| Compound | Space group | System | experimental value | Method | Remark | Result |
|---|---|---|---|---|---|---|
| chernovite (yttrium orthoarsenate) | - | under uniaxial strain of +0.8% in the [100] direction | - | PBE | - | lowest optical phonon at the zone centre (negative if imaginary) 100.4 cm⁻¹; mean electronic relative permittivity 3.588; long-wavelength refractive index (mean over directions) 1.894 |
| ordered Sb$_2$Se$_{0.75}$Te$_{0.25}$ | P3m1 | biaxial ε$_∥$ = -2.4%, (0001) plane | - | PBEsol | - | volume 27.4 Å³/atom |
| Mg$_2$GaVP$_4$ (magnesium gallium vanadium phosphide) | I$\bar{4}$ | - | - | r²SCAN | doubtful: the gap is so narrow that the bands may be inverted | electron effective mass 0.42 m_e |
| BeGeAs$_2$ | R3m | - | - | LDA | - | formation energy -0.12 eV/atom |
| ordered Na$_{0.75}$Rb$_{0.25}$F | Pm$\bar{3}$m | - | - | PBE | - | electron effective mass 0.55 m_e |
| YInAlN3 | I4mm | at 5 GPa | - | r²SCAN | - | calculated smallest direct gap 1.496 eV |
| YLuO$_3$ (yttrium lutetium oxide) | P3m1 | - | - | r²SCAN | - | calculated band gap 4.77 eV |
| Cu4In3GaO8 | P2/m | - | - | MACE-MPA-0 (machine-learned potential) | - | shear modulus (Hill average) 37.27 GPa; Young's modulus (Hill average) 101.2 GPa; Poisson's ratio (Hill average) 0.358; longitudinal speed of sound in a polycrystal 5.266 km/s; transverse speed of sound in a polycrystal 2.478 km/s; elastic Debye temperature 347.7 K |
| Sn2SiGeO8 | Pmmm | -1% biaxial strain in the (001) plane | - | AM05 | - | hole mass (harmonic mean over directions) 1.805 m_e; energy relative to the unstrained cell 3.886 meV/atom; mean in-plane stress, positive in tension -5.889 GPa |
| PdCrO$_2$ (palladium chromium oxide) | C2/m | biaxial ε$_∥$ = +3%, (001) plane | unstrained PdCrO2 (R-3m): band gap 0 eV (a metal, no gap) | PBE | - | calculated band gap 0.00 eV |
| Li$_7$NbO$_6$ (lithium niobium oxide) | R3 | biaxial ε$_∥$ = +1%, (10$\bar{1}$0) plane | - | PBEsol | - | lattice constant c 14.67 Å; density 3.041 g/cm³; mean distance to the nearest neighbour 1.924 Å; shortest distance from O to its first shell of neighbours 1.865 Å; longest distance from O to its first shell of neighbours 2.093 Å; strain normal to the (10-10) plane -0.770 % |
| AlBNP | P$\bar{6}$m2 | - | - | PET-MAD-S 1.6+D3(BJ) (machine-learned potential) | - | volume 15.9 Å³/atom |
| carborundum | P$\bar{6}$m2 | - | SiC (R3m): volume 10.33 Å³/atom (diffraction) | r²SCAN | - | volume 10.9 Å³/atom |
| WMoSSe$_3$ | P3m1 | under uniaxial strain of -3% in the [0001] direction | - | GFN1-xTB (tight binding) | doubtful: it relaxed to a cell whose proportions differ from the given one's by over 8% | calculated band gap 0.72 eV |
| Bi2SbS3 | P-3m1 | at 2 GPa | - | PBE | - | volume 24.2 Å³/atom |
| niobia | I4/mmm | - | Nb2O5 (phase not stated): formation enthalpy -454 kcal/mol, or -2.81 eV/atom (298 K) | PBE | doubtful: it includes the strain energy of another functional's geometry | formation energy -2.57 eV/atom |